Calculated properties

| Formula | Symmetry | System | expt. | Method | Remark | Calculated E_gap [eV] |
|---|---|---|---|---|---|---|
| cubic AlSc3O | Pm-3m | - | - | r2SCAN-L | - | 0.00 |
| monoclinic YNaAs2O7 | C2 | - | - | DD-RSH-CAM | - | 8.33 |
| rhombohedral ZrMgN2 | R-3m | biaxially strained by +1% in the (0001) plane | - | hybrid DFT (HSE06) | - | 2.07 |
| cubic IrNaTl2F6 | Fm-3m | cell parameters taken from K2NaIrF6 | - | DFT-PBEsol | - | 1.61 |
| chalcopyrite CuGaTe2 | I-42d | +1.5% uniaxial strain along [001] | unstrained CuGaTe2 (chalcopyrite, I-42d): band gap 1.2 eV (300 K) | RS-DDH | - | 1.01 |
| monoclinic La4N2S2Se | C2/m | - | - | hybrid DFT (HSE06) | - | 2.18 |
| tetragonal Sn2YLa | P4/mmm | - | - | HISS | - | 0.00 |
| orthorhombic Ni2Co2ScMg | Imm2 | - | - | hybrid DFT (HSE06) | - | 0.00 |
| trigonal Al3BP3Sb | P3m1 | at p = 4 GPa | - | DFT (r2SCAN) | - | 0.00 |
| rhombohedral PbAg2SrCl6 | R-3 | +0.75% [1-100] uniaxial strain | - | DFT (r2SCAN) | - | 3.72 |
| tetragonal NaSrBa2 | P4mm | cell parameters taken from Ba2SrCa | - | hybrid DFT (HSE06) | - | 0.00 |
| orthorhombic SbInO3 | Pnma | - | - | hybrid DFT (HSE06) | - | 2.88 |
| tetragonal CdSiAs2 | I-42d | cell parameters taken from ZnSiAs2 | unstrained CdSiAs2 (chalcopyrite, I-42d): band gap 1.6 eV (298 K) | DFT-PBEsol | - | 1.16 |
| BaNiO3 | P63mc | - | - | DFT-PBEsol | - | 1.03 |
| BAlNP | Pmc21 | - | - | hybrid DFT (HSE06) | - | 0.00 |
| orthorhombic CuSrO2 | - | biaxially strained by -3% in the (010) plane | unstrained CuSrO2 (Cmcm): band gap 1.42 eV (single crystal, 300 K, polarized absorption) | WC | doubtful: a missing or small moment may come from starting with too little spin, or none | 0.00 |
| monoclinic Bi2KCsO4 | C2 | - | - | RS-DDH | - | 4.05 |
| orthorhombic Ga3P2Sb | Imm2 | - | Ga3P2Sb (alloy, F-43m): band gap 1.7 eV (film, spectroscopic ellipsometry) | DD-r2SCANH | - | 1.38 |
| tetragonal NiPd2 | I4/mmm | +3% [001] uniaxial strain | - | vdW-DF-C09 | - | 0.00 |
| rhombohedral ScGdO2 | R-3m | at p = 12 GPa | - | MGGAC | - | 0.00 |
| rhombohedral WSc6O12 | R-3 | - | - | DFT (LDA) | - | 3.13 |
| triclinic Al2CuSeTe3 | P1 | - | - | hybrid DFT (HSE06) | - | 0.00 |
| LiCu2Rh3S6 | R-3 | - | - | hybrid DFT (HSE06) | - | 1.26 |
| rhombohedral MgTe | R-3m | biaxially strained by -0.5% in the (0001) plane | unstrained MgTe (phase not stated): band gap 3.49 eV | DD-r2SCANH | - | 3.37 |
| tetragonal TaZrC2 | P4mm | cell parameters taken from TiTaC2 | - | hybrid DFT (HSE06) | - | 0.00 |
| rhombohedral KSbTe2 | R3m | - | - | hybrid DFT (HSE06) | - | 1.04 |
| cubic ZrCaO3 | Pm-3m | cell parameters taken from CaGeO3 | - | hybrid DFT (HSE06) | - | 4.87 |
| rhombohedral TaLaBa2O6 | R-3 | - | - | DFT-PBEsol | - | 3.69 |
| trigonal ZnHg3S3Se | P3m1 | - | - | M06-SX | - | 0.62 |
| tetragonal AuPd2La | P4/mmm | - | - | DFT (LDA) | - | 0.00 |
| trigonal ZnHgMgSe3 | P3m1 | biaxially strained by -2% in the (11-20) plane | - | mTASK | - | 1.44 |
| ScGaAl2N4 | Cmmm | - | - | TM | - | 2.21 |